Ba2SnAs2Se6 (space group P-3) | HSE06 hybrid DFT | computed least direct gap: 1.71 eV
CsCl-type thorium monotelluride | r2SCAN meta-GGA | density: 10.36 g/cm³ | energy above competing phases: -72 meV/atom | cohesive energy: 5.35 eV/atom | states at Fermi level: 0.43 per eV per atom; vs observed: density = 10.65 g/cm³ (CsCl type, X-ray density)
lithium aluminum selenide (space group Pna2₁) | DFT (PBE) | shear modulus: 18 GPa | Young's modulus: 46 GPa
Ba4Mn3O9 (space group P-6m2) | r2SCAN+U | largest atomic moment: 4.20 μB | magnetisation: 0.00 T | lead of parallel spins over the best other order: -60 meV per magnetic atom
Ba2ThTe4 (space group Cmmm) | r2SCAN+rVV10 | net magnetic moment: 0.00 μB/atom
Na₁₄Bi₅ (space group C2/m) | r2SCAN meta-GGA | density: 4.16 g/cm³ | energy above competing phases: 25 meV/atom | cohesive energy: 1.87 eV/atom | states at Fermi level: 0.47 per eV per atom
chalcopyrite AgInS2 (space group I-42d) | DFT (PBE) | volume: 25.2 Å³/atom; vs observed: volume = 24.16 Å³/atom (diffraction)
ZrCrSi (space group P4/nmm) | DFT (PBE) | volume: 16.0 Å³/atom
sodium lutetium fluoride (space group P3) | r2SCAN0 | volume: 11.4 Å³/atom
LuO(NO₃) (space group Aem2) | r2SCAN+D3 | formation energy: -1.79 eV/atom
Mn₂SbBr (space group P-3m1) | r2SCAN+U+rVV10 | volume: 25.6 Å³/atom
Sr₂Cu₂O₅ (space group Pmma) | r2SCAN meta-GGA | net magnetic moment: 0.00 μB/atom
NaNiPO₄·H₂O (space group Pmn2₁) | r2SCAN+U+rVV10 | density: 3.34 g/cm³ | energy above competing phases: 1 meV/atom
CrMoBr₆ (space group Fdd2) | r2SCAN+rVV10 | largest altermagnetic splitting: 0.65 eV | mean altermagnetic splitting: 0.115 eV | lead of the best altermagnetic order over the best other: 0.6 meV per magnetic atom
S₂O₃Cl₃ (space group P-1) | r2SCAN+D4 | volume: 20.6 Å³/atom
TlAuBrCl (space group Ima2) | r2SCAN meta-GGA | density: 7.09 g/cm³ | energy above competing phases: 31 meV/atom | cohesive energy: 2.69 eV/atom